Calculated properties

## trigonal GeSiP2 (space group P3m1), at 2 GPa
rVV10 results
volume: 22.4 Å³/atom

## CdIn2GeO6 (space group P-6m2), at 16 GPa
DFT-PBE results
volume: 12.2 Å³/atom

## Cd2TeS (space group P-4m2)
PET-OMat-S (machine-learned potential) results
volume: 31.0 Å³/atom

## Au2Ni3Sn2 (space group Cm)
PET-OMat-S (machine-learned potential) results
volume: 16.9 Å³/atom

## monoclinic Au3In2Ag (space group C2/m), at 4 GPa
rev-vdW-DF2 results
remark: doubtful: it relaxed to a cell whose proportions differ from the given one's by over 8%
volume: 19.0 Å³/atom

## rhombohedral KBiO2 (space group R-3m)
PBE+D3 results
volume: 17.9 Å³/atom
experiment: KBiO2 (C2/c): volume = 18.92 Å³/atom (diffraction)

## Mg3HgZn2O6 (space group Cm)
MACE-MPA-0 (machine-learned potential) results
volume: 13.1 Å³/atom

## trigonal GaAlN2 (space group P3m1), at 0.5 GPa
r²SCAN+D3(BJ) results
volume: 11.0 Å³/atom